DFT results

When rhombohedral Mg2NH (R-3m, No. 166) is calculated with HSE06 (remark: without LO-TO splitting), the highest phonon wavenumber at q = 0 (without LO–TO splitting) is 850 cm⁻¹.

When orthorhombic Ta2NbAsN2 (Amm2, No. 38) is calculated with HSE12s (remark: without LO-TO splitting), the highest phonon wavenumber at q = 0 (without LO–TO splitting) is 531 cm⁻¹.

When tetragonal HgZn4SSe4 (I-4m2, No. 119) is calculated with PBEsol (remark: without LO-TO splitting), the highest phonon wavenumber at q = 0 (without LO–TO splitting) is 290 cm⁻¹.

When rhombohedral Ba2AuCu (R3m, No. 160) is calculated with HSEsol (remark: without LO-TO splitting), the highest phonon wavenumber at q = 0 (without LO–TO splitting) is 136 cm⁻¹.

We ran PET-OMat-S+D3(BJ) (machine-learned potential) on trigonal MgCdSTe (P3m1, No. 156) (uniaxial strain ∥ [0001]: +1%, transverse dimensions constant) (remark: without LO-TO splitting) and found that its highest phonon wavenumber at q = 0 (without LO–TO splitting) is 346 cm⁻¹.

We ran PBEsol on orthorhombic MgCdZn2S4 (Amm2, No. 38) (remark: without LO-TO splitting) and found that its highest phonon wavenumber at q = 0 (without LO–TO splitting) is 348 cm⁻¹.

When rhombohedral Nb2V3Al (R-3m, No. 166) ((11-20)-plane biaxial strain: +1.2%) is calculated with HSE06 (remark: without LO-TO splitting), the highest phonon wavenumber at q = 0 (without LO–TO splitting) is 439 cm⁻¹.

When orthorhombic NbSi2 (niobium disilicide) (Cmcm, No. 63) is calculated with SG4 (remark: without LO-TO splitting), the highest phonon wavenumber at q = 0 (without LO–TO splitting) is 448 cm⁻¹.

We ran PET-MAD-S 1.6+D3(BJ) (machine-learned potential) on orthorhombic Rb4AlGa3Si2Ge2 (Imm2, No. 44) (uniaxial strain ∥ [001]: +2.4%, transverse dimensions constant) (remark: without LO-TO splitting) and found that its highest phonon wavenumber at q = 0 (without LO–TO splitting) is 425 cm⁻¹.

We ran r²SCAN on orthorhombic Sr3Ga2SnPb (Imm2, No. 44) (using the Sr3Ga2SnGe cell parameters) (remark: without LO-TO splitting) and found that its highest phonon wavenumber at q = 0 (without LO–TO splitting) is 272 cm⁻¹.

When TiNiCo4 (F-43m) (on the lattice of TiIrCo4) is calculated with MACE-MPA-0 (machine-learned potential) (remark: without LO-TO splitting), the highest phonon wavenumber at q = 0 (without LO–TO splitting) is 338 cm⁻¹.

When cubic ZnSiO3 (zinc metasilicate) (Pm-3m, No. 221) is calculated with PBEsol (remark: without LO-TO splitting), the highest phonon wavenumber at q = 0 (without LO–TO splitting) is 836 cm⁻¹.

When 2H-NbS2 (P63/mmc) (+3% uniaxial strain along [11-20]) is calculated with LDA (remark: without LO-TO splitting), the highest phonon wavenumber at q = 0 (without LO–TO splitting) is 406 cm⁻¹. As measured, unstrained NbS2 (3-layer polytype, R3m) has a highest zone-centre phonon of 450 cm⁻¹ (Raman spectroscopy).

We ran PET-OMAD-S (machine-learned potential) on monoclinic Ti2HgI2Br2 (C2/m, No. 12) (remark: without LO-TO splitting) and found that its highest phonon wavenumber at q = 0 (without LO–TO splitting) is 285 cm⁻¹.

We ran HSE06 on trigonal K3Ta2BiO9 (P-3m1, No. 164) ((0001)-plane biaxial strain: +1.5%) (remark: without LO-TO splitting) and found that its highest phonon wavenumber at q = 0 (without LO–TO splitting) is 869 cm⁻¹.

We ran rVV10 on monoclinic ZnWSe4 (C2/c, No. 15) (at 3 GPa) (remark: without LO-TO splitting) and found that its highest phonon wavenumber at q = 0 (without LO–TO splitting) is 258 cm⁻¹.

When trigonal Mg2SeBr2 (P-3m1, No. 164) is calculated with r2SCAN+D3(BJ) (remark: without LO-TO splitting), the highest phonon wavenumber at q = 0 (without LO–TO splitting) is 341 cm⁻¹.

We ran CHGNet 0.3.0 (machine-learned potential) on trigonal GeS2 (germanium disulfide) (P3121, No. 152) ((0001)-plane biaxial strain: +1.5%) (remark: without LO-TO splitting) and found that its highest phonon wavenumber at q = 0 (without LO–TO splitting) is 325 cm⁻¹.

When rhombohedral PbSn4S5 (R-3m, No. 166) is calculated with MACE-MPA-0 (machine-learned potential) (remark: without LO-TO splitting), the highest phonon wavenumber at q = 0 (without LO–TO splitting) is 234 cm⁻¹.

We ran PET-OMat-S (machine-learned potential) on rhombohedral FeCo4 (R-3m, No. 166) (remark: without LO-TO splitting) and found that its highest phonon wavenumber at q = 0 (without LO–TO splitting) is 273 cm⁻¹.

We ran PBEsol on LiAg2Si (Fm-3m) (remark: without LO-TO splitting) and found that its highest phonon wavenumber at q = 0 (without LO–TO splitting) is 356 cm⁻¹.

When Al4P3As (P-4m2) (+2% biaxial strain in the (001) plane) is calculated with HSE06 (remark: without LO-TO splitting), the highest phonon wavenumber at q = 0 (without LO–TO splitting) is 456 cm⁻¹.

When rhombohedral HgZn3S3Te (R3m, No. 160) is calculated with PBEsol (remark: without LO-TO splitting), the highest phonon wavenumber at q = 0 (without LO–TO splitting) is 320 cm⁻¹.

We ran PET-OMat-S (machine-learned potential) on hexagonal Ni3In (P63/mmc, No. 194) (under uniaxial strain of -1.6% in the [1-100] direction) (remark: without LO-TO splitting) and found that its highest phonon wavenumber at q = 0 (without LO–TO splitting) is 261 cm⁻¹.

We ran rVV10 on monoclinic Sn2Pb2S2TeSe (Pm, No. 6) (under uniaxial strain of -1.2% in the [100] direction) (remark: without LO-TO splitting) and found that its highest phonon wavenumber at q = 0 (without LO–TO splitting) is 241 cm⁻¹.

We ran PBEsol on rhombohedral Ga3Al2P2Sb3 (R3m, No. 160) (remark: without LO-TO splitting) and found that its highest phonon wavenumber at q = 0 (without LO–TO splitting) is 373 cm⁻¹.

We ran HSE06 on tetragonal B2PAs (P-4m2, No. 115) (remark: without LO-TO splitting) and found that its highest phonon wavenumber at q = 0 (without LO–TO splitting) is 786 cm⁻¹.

When hexagonal SrAg5 (P6/mmm, No. 191) ((11-20)-plane biaxial strain: -1.5%) is calculated with CHGNet 0.3.0 (machine-learned potential) (remark: without LO-TO splitting), the highest phonon wavenumber at q = 0 (without LO–TO splitting) is 173 cm⁻¹.

We ran PBEsol on rhombohedral HfNb3S6 (R-3, No. 148) (remark: without LO-TO splitting) and found that its highest phonon wavenumber at q = 0 (without LO–TO splitting) is 425 cm⁻¹.

We ran EAM (force field) on B11 TiAg (P4/nmm, No. 129) (remark: without LO-TO splitting) and found that its highest phonon wavenumber at q = 0 (without LO–TO splitting) is 258 cm⁻¹.

When orthorhombic BeZn4SeTe4 (Imm2, No. 44) ((100)-plane biaxial strain: +0.5%) is calculated with r²SCAN (remark: without LO-TO splitting), the highest phonon wavenumber at q = 0 (without LO–TO splitting) is 461 cm⁻¹.

When trigonal LiHgBiF6 (P3, No. 143) (under uniaxial strain of +0.5% in the [0001] direction) is calculated with PBEsol (remark: without LO-TO splitting), the highest phonon wavenumber at q = 0 (without LO–TO splitting) is 405 cm⁻¹.